With r²SCAN+rVV10, we obtain for KYCd2S4 (space group R3m) an E_form of -1.48 eV per atom.

With r²SCAN+rVV10, we obtain for Rb4P3 (space group Cmcm) an E_form of -0.50 eV per atom.

Calculations on C15 CuBe2 (110) with r2SCAN yield an E_surf of 2.38 J/m2.

With r²SCAN+rVV10, we obtain for TlErZnS3 (space group R3m) (remark: 4f moments left out) a magnetic moment per atom of 0.00 Bohr magnetons per atom.

Calculations on BiInO3 (space group Pnma) with HSE06 yield a calculated minimum direct energy gap of 3.25 eV.

With HSEsol, we obtain for Li6Sn8SbBr24 (space group C2/c) a calculated electronic band gap of 1.79 eV.

With r2SCAN, we obtain for CoPd2Pt2 (space group R-3m) a magnetic moment per atom of 0.70 Bohr magnetons per atom.

With r2SCAN, we obtain for CaScHf3N5 (space group R3m) a density ρ of 9.51 g/cm³, an energy relative to competing phases of 6 meV atom⁻¹, an E_coh per atom of 6.87 eV per atom and an electronic density of states at the Fermi level N(EF) of 0.19 per eV per atom.

In experiments on La2Mo3O12 (C2/c), the band gap is 3.6 eV (crystalline La2Mo3O12 with isolated MoO4 tetrahedra, powder, diffuse reflectance). With r²SCANh, we obtain for La2Mo3O12 (space group C2/c) a calculated electronic band gap of 4.95 eV.

Calculations on Li3ZnGa2AlS7 (space group P1) with r²SCAN+rVV10 yield a shear elastic modulus of 25 GPa and a modulus of elasticity of 66 GPa.

Calculations on Ni4Al3Ge (space group Im-3m) with r2SCAN yield a shear elastic modulus of 71 GPa and a modulus of elasticity of 188 GPa.

Calculations on PrAlO3 (space group Imma) with r2SCAN yield a density ρ of 6.67 g/cm³ and an energy relative to competing phases of -98 meV atom⁻¹.

With r2SCAN, we obtain for Be2Ga2Al4O11 (310) (space group C2/c) an E_surf of 1.61 J/m2.

With HSE06, we obtain for La2AgCuO2Se2 (space group Pccm) a calculated electronic band gap of 2.30 eV.

Calculations on MgTi4C2N3 (space group R-3m) with r2SCAN yield a magnetic moment per atom of 0.00 Bohr magnetons per atom.

Calculations on Ge5Te2 (space group P-3m1) with r²SCAN+rVV10 yield a density ρ of 5.59 g/cm³, an energy relative to competing phases of 98 meV atom⁻¹, an E_coh per atom of 3.56 eV per atom and an electronic density of states at the Fermi level N(EF) of 0.10 per eV per atom.